Simulation summary

Calculations on NaAlH<sub>4</sub> (sodium aluminum hydride) (space group #63) with MS1 yield a volume of 13.1 A^3/atom. As measured, NaAlH4 (I41/a) has a volume of 11.92 Å³/atom (diffraction).
With PET-MAD-S 1.6 (machine-learned potential), we obtain for Hg2SnSiAs4 (space group I-4) (+1% biaxial strain in the (001) plane) a strain energy E<sub>s</sub> of 1.323 meV/atom and a mean biaxial stress (tension positive) of 0.776 GPa.
With r²SCAN, we obtain for Ba<sub>2</sub>GaNbO<sub>6</sub> (barium gallium niobium oxide) (space group #225) a volume of 13.1 A^3/atom.
With rVV10, we obtain for SnTiSeTe3 (space group P3m1) a wavenumber of the lowest-lying optical phonon at the Brillouin zone centre (negative if imaginary) of 14.89 cm-1.